Simulation summary

Formula	Space group	Case	Theory	Mean atomic volume [A^3/atom]	measured
ordered Sn1.5Ge1.5Pb2	Imm2, #44	-	LAK	36.7	-
Hg6SeS2Te3	P31m, #157	-	PBE+D3(BJ)	31.4	-
IrCaS2O	Cmcm, #63	at 10 GPa	PBEsol	14.4	-
ReMoTe4	Cm, #8	-	PBE+D3(BJ)	24.5	-
rock-salt CdS	Fm-3m	-	PBE	20.8	CdS (F-43m): volume 24.81 Å³/atom (diffraction)
TaScO4	I-4m2, #119	-1.5% [100] uniaxial strain	r²SCAN	13.2	-
purple plague (Al2Au)	-	-	PBE+D3(BJ)	17.9	volume 18.00 Å³/atom (diffraction)
2H-Ge	-	-	PET-OMat-S (machine-learned potential)	24.0	Ge (Fd-3m): volume 22.64 Å³/atom (298 K, diffraction)
Ba3ZrHf2O9	Cmmm	-	MACE-MPA-0+D3(BJ) (machine-learned potential)	14.8	-
Cs3As	Fm-3m	-	LDA	38.3	Cs3As (P63cm): volume 46.77 Å³/atom (293 K, diffraction)
MgCu2O4	I41/a	at 1.5 GPa	WC	9.6	-
PdTe2	P-3m1, #164	-	rev-vdW-DF2	24.7	volume 23.90 Å³/atom (113 K, diffraction)